{"formula": "rhombohedral zirconium titanate", "sg": "R-3m", "xc": "DFT (LDA)", "volume [Å3/atom]": 9.8}
{"formula": "CsAlSeTe", "sg": "Fmmm", "case": "+3% uniaxial strain along [010]", "xc": "DFT-PBE", "distance from cesium to the furthest atom in its first coordination sphere [angstrom]": 3.913, "strain averaged over the two transverse directions [%]": -0.674}
{"formula": "8H-silicon carbide", "xc": "HSE06+D4", "theoretical bandgap [eV]": 2.67, "experiment": "band gap = 2.86 eV (8H, indirect, exciton gap)"}
{"formula": "Sn3Ge3N8", "sg": "R3", "xc": "vdW-DF-C09", "volume [Å3/atom]": 13.1}
{"formula": "wurtzite magnesium sulphide", "sg": "P6₃mc", "xc": "DFT-PBE", "lowest optical-branch frequency at the BZ center (negative for an imaginary mode) [1/cm]": 89.02, "average ε_∞": 4.015, "experiment": "MgS (rock-salt, Fm-3m): electronic permittivity = 5.11"}
{"formula": "orthorhombic titanium orthosilicate", "sg": "Pmn2₁", "xc": "DFT-PBEsol", "theoretical bandgap [eV]": 1.63}
{"formula": "monoclinic Sn₂GeSi₇", "sg": "Cm", "case": "+2% (010) biaxial strain, out-of-plane dimension fixed", "xc": "DFT-PBE", "ΔE vs. the undeformed cell [meV per atom]": 9.821, "average in-plane stress (σ_xx + σ_yy)/2 (tensile > 0) [GPa]": 3.276}
{"formula": "orthorhombic lithium orthovanadate", "sg": "Pmn2₁", "xc": "DFT-PBE", "remark": "without LO-TO splitting", "top zone-centre optical mode [1/cm]": 821, "experiment": "highest zone-centre phonon = 884 cm⁻¹ (powder, infrared absorption)"}
{"formula": "monoclinic Li₂YBiS₄", "sg": "C2/m", "xc": "DFT-PBEsol", "cell parameter a [angstrom]": 12.46, "unit cell dimension b [angstrom]": 3.890, "c-axis length [angstrom]": 6.787, "ρ [g/cm^3]": 4.517, "⟨d_NN⟩ [angstrom]": 2.703, "conventional-cell β [degrees]": 100.4}
{"formula": "tetragonal Sn₅S₂SeTe₂", "sg": "I4mm", "xc": "MACE-MPA-0 (machine-learned potential)", "volume [Å3/atom]": 29.4}
{"formula": "cubic YTiO₃", "sg": "Pm-3m", "xc": "DFT-PBE", "remark": "doubtful: it includes the strain energy of another functional's geometry", "formation energy [eV per atom]": -2.96}
{"formula": "Ge3Si5", "sg": "Cm", "case": "-1.5% biaxial strain in the (100) plane", "xc": "DFT-PBEsol", "volume [Å3/atom]": 21.6}
{"formula": "trigonal TaMoS₃Se", "sg": "P3m1", "case": "uniaxially strained by +2% along [1-100]", "xc": "r2SCAN+rVV10", "DOS within ~0.2 eV of E_F [states/eV per atom]": 0.400}
{"formula": "Ga5AlP6", "sg": "C222", "case": "-1.2% biaxial strain in the (001) plane", "xc": "DFT-r2SCAN", "conduction-band effective mass [m₀]": 0.33}
{"formula": "luzonite-type AlGa₃As₄", "xc": "GFN1-xTB (tight binding)", "theoretical Vickers hardness (H_v, empirical model) [GPa]": 3.754, "v_L (polycrystal) [km s⁻¹]": 4.140, "speed of sound (shear waves, polycrystal) [km s⁻¹]": 2.286, "Debye temperature Θ_D from the average sound velocity [K]": 265.2}
{"formula": "tetragonal HfZrN₂F₂", "sg": "P-4m2", "xc": "DFT-PBEsol", "elastic stiffness constant C13 [GPa]": 105.0, "elastic stiffness constant C33 [GPa]": 458.6, "elastic stiffness constant C44 [GPa]": 45.07}
{"formula": "Cd2SeTe", "sg": "R-3m", "xc": "PET-OMat-S (machine-learned potential)", "volume [Å3/atom]": 26.3}
{"formula": "orthorhombic SnZrGe₂O₈", "sg": "Pmm2", "xc": "DFT-r2SCAN", "theoretical bandgap [eV]": 1.39}
{"formula": "trigonal Mo₃WS₅Se₃", "sg": "P3m1", "case": "+1.6% (0001) biaxial strain, out-of-plane dimension fixed", "xc": "HSE06@PBE", "theoretical E_g (direct) [eV]": 1.815}
{"formula": "rhombohedral ScInN₂", "sg": "R-3m", "case": "ε_biax = +1% in the (0001) plane", "xc": "DFT-PBEsol", "lowest optical-branch frequency at the BZ center (negative for an imaginary mode) [1/cm]": 129.6}
{"formula": "rhombohedral Ag₂ClBr", "sg": "R-3m", "case": "ε_biax = -1.5% in the (0001) plane", "xc": "PBE0@PBE", "theoretical E_g (direct) [eV]": 2.836}
{"formula": "trigonal Ni₃Pd", "sg": "P-3m1", "xc": "DFT (LDA)", "magnetic moment per atom [μB/atom]": 0.54, "experiment": "Ni0.75Pd0.25 (alloy, Fm-3m): saturation moment per atom = 0.59 μB"}
{"formula": "tetragonal indium bismuthide", "sg": "P4/nmm", "case": "ε_biax = +1% in the (001) plane", "xc": "DFT-PBE", "remark": "doubtful: the k-mesh, or the interpolation on it, may be too coarse", "average Fermi velocity [10⁵ m/s]": 6.186}
{"formula": "rhombohedral Na₂Li₂TeSe", "sg": "R3m", "xc": "DFT-PBE", "elastic stiffness constant C13 [GPa]": 18.36, "elastic stiffness constant C33 [GPa]": 39.35, "elastic stiffness constant C44 [GPa]": 12.69}
{"formula": "tetragonal trimolybdenum phosphide", "sg": "I-42m", "case": "+1% (001) biaxial strain, out-of-plane dimension fixed", "xc": "DFT-PBE", "⟨d_NN⟩ [angstrom]": 2.488, "d_min(Mo–first shell) [angstrom]": 2.457, "distance from molybdenum to the furthest atom in its first coordination sphere [angstrom]": 3.226}
{"formula": "Ag2MnSi", "sg": "Fm-3m", "xc": "DFT-PBEsol", "magnetic moment per atom [μB/atom]": 1.02}
{"formula": "cubic LiMgPtSn", "sg": "F-43m", "xc": "DFT-r2SCAN", "volume [Å3/atom]": 16.8, "experiment": "volume = 16.36 Å³/atom (diffraction)"}
{"formula": "monoclinic Zr₂Pd₅Zn₅", "sg": "Cm", "case": "ε_biax = +0.8% in the (001) plane", "xc": "DFT-PBE", "distance from palladium to the furthest atom in its first coordination sphere [angstrom]": 3.242, "(001) out-of-plane strain [%]": -1.004}
{"formula": "SiGa", "sg": "F-43m", "xc": "PET-OMAD-S (machine-learned potential)", "formation energy [eV per atom]": 0.32}
{"formula": "Sb₂SeTe₂", "case": "2D form, uniaxial strain ε_xx = +1%, x ∥ shortest lattice vector", "xc": "DFT-PBEsol", "ΔE vs. the undeformed cell [meV per atom]": 0.541, "uniaxial stress (tension positive) [N/m]": 0.590}
{"formula": "cubic MgLi₂", "sg": "Fd-3m", "xc": "MEAM (force field)", "volume [Å3/atom]": 20.6}
{"formula": "tetragonal Fe₂CoNi", "sg": "P4mm", "xc": "DFT-PBE", "DOS within ~0.4 eV of E_F [states/eV per atom]": 0.992, "spin polarization P close to the Fermi level [%]": -68.50, "maximum site-projected spin moment [μ_B]": 2.723}